DFT results

| Formula | Space group | Case | Functional | Remark | top zone-centre optical mode [cm^-1] | measured |
|---|---|---|---|---|---|---|
| AgZnPO4 | I-4 | - | r2SCAN+D3(BJ) | without LO-TO splitting | 1027 | - |
| tetragonal perovskite SrRuO3 | I4/mcm | +1% [001] uniaxial strain | DFT (r2SCAN) | without LO-TO splitting | 657 | - |
| MgLa2Y | P4mm | +1.6% biaxial strain in the (001) plane, other dimensions held | MACE-MPA-0 (machine-learned potential) | without LO-TO splitting | 192 | - |
| Li2ZnGeS4 | I-42m | fixed Li2ZnGeSe4 cell | DFT (PBEsol) | without LO-TO splitting | 341 | - |
| LiLa2O3H | Immm | - | DFT (PBEsol) | without LO-TO splitting | 1352 | - |
| 1T-PdSe2 | - | at a pressure of 4 GPa | rVV10 | without LO-TO splitting | 215 | PdSe2 (orthorhombic puckered pentagonal layered, Pbca) at ambient pressure: highest zone-centre phonon 271.5 cm⁻¹ (300 K, Raman) |
| Ba3Mg2As4 | C2/m | - | PET-MAD-S 1.6 (machine-learned potential) | without LO-TO splitting | 276 | - |
| CdIn2PbAs4 | I-42m | - | DFT (r2SCAN) | without LO-TO splitting | 217 | - |
| WMoC2 | Pmm2 | - | MACE-MPA-0 (machine-learned potential) | without LO-TO splitting | 607 | - |
| Nb3W | Pm-3n | - | DFT (r2SCAN) | without LO-TO splitting | 251 | - |
| Ti5VNiPd | Pmm2 | under biaxial strain of +4.5% in the (100) plane, other dimensions fixed | DFT (PBEsol) | without LO-TO splitting | 299 | - |
| Rb2PtSe2 | Immm | under biaxial strain of +3.6% in the (100) plane, other dimensions fixed | hybrid DFT (HSE06) | without LO-TO splitting | 215 | - |